Calculations on Ir₇Be₄Si₃ (space group R3̄m, No. 166) with r2SCAN yield a computed electronic band gap of 0.0 eV.

Calculations on Pb₄ZrTiO₁₂ (space group Cmmm, No. 65) with r2SCAN+rVV10 yield a computed electronic band gap of 1.3 eV.

With r2SCAN, we obtain for Ba₄LaIn₂HfO₁₀ (space group P4/mmm, No. 123) (no spin) a computed electronic band gap of 0.5 eV.

Calculations on silver bismuth disulfide (space group R3̄m, No. 166) with DD-RSH-CAM with spin-orbit coupling yield a computed electronic band gap of 0.7 eV. Experimentally, AgBiS2 (phase not stated) has an optical gap of 0.9 eV (reflectivity).

Calculations on Hf6IrGa2 (space group I4/mcm) with r2SCAN yield a computed electronic band gap of 0.0 eV.

Calculations on GdNi₄Si (space group Cmmm, No. 65) with PBEsol yield a computed electronic band gap of 0.0 eV.

Calculations on KMgBi (space group Pnma, No. 62) with r2SCAN yield a computed electronic band gap of 0.7 eV. When KMgBi (P4/nmm) is measured, the band gap is 0.02 eV (single crystal, 5.2 K, scanning tunnelling spectroscopy).

Calculations on Lu2SiO5 (space group P21/c) with r2SCAN+rVV10 yield a computed electronic band gap of 5.2 eV. Experiment gives Lu2SiO5 (C2/c) an optical gap of 6.6 eV (8 K).

Calculations on Mg₇GeMo₁₆O₅₆ (space group P1, No. 1) with HSE06 yield a computed electronic band gap of 3.4 eV.

With HSE06, we obtain for Nb₂O₄(CO₃) (space group P1̄, No. 2) a computed electronic band gap of 4.0 eV.

With GW (G0W0@r2SCAN), we obtain for NaBC (space group P6̄m2, No. 187) a computed electronic band gap of 1.3 eV.

With HSE06, we obtain for Pb₂HgCrO₆ (space group P1̄, No. 2) a computed electronic band gap of 2.8 eV.

With G0W0 with spin-orbit coupling, we obtain for BiGa₃O₆F₂ (space group Cmmm, No. 65) a computed electronic band gap of 2.5 eV.

With r2SCAN, we obtain for Mg2ZrSn2Se8 (space group P212121) a computed electronic band gap of 1.1 eV.

Calculations on Ca₃Sn₂O₇ (space group Pnma, No. 62) with HSE06 yield a computed electronic band gap of 4.5 eV.

With HSE06, we obtain for Nd₂Ge₃O₉ (space group P1̄, No. 2) (remark: 4f levels left out) a computed electronic band gap of 5.0 eV.

Calculations on H-type lanthanum disilicate (space group P1̄, No. 2) with HSE06 yield a computed electronic band gap of 6.6 eV.

With HSE06, we obtain for TlY2BiO7 (space group C2) a computed electronic band gap of 2.2 eV.

Calculations on K12Cd6Te11 (space group P1) with r2SCAN yield a computed electronic band gap of 1.7 eV.

With r2SCAN, we obtain for Ag5In2O6 (space group P-31m) a computed electronic band gap of 0.0 eV.

With HSE06, we obtain for Ag₈V₇MoF₄₈ (space group C2/m, No. 12) a computed electronic band gap of 0.2 eV.

Calculations on KLiSn2O2F6 (space group Pnma) with HSE06 yield a computed electronic band gap of 4.9 eV.

With HSE06, we obtain for calcium orthostannate (space group Pbam, No. 55) a computed electronic band gap of 4.5 eV. Measurements on it find a band gap of 5.05 eV.

With HSE06, we obtain for Na₄Ga₃Ge₃O₁₂(OH) (space group R3c, No. 161) a computed electronic band gap of 4.9 eV.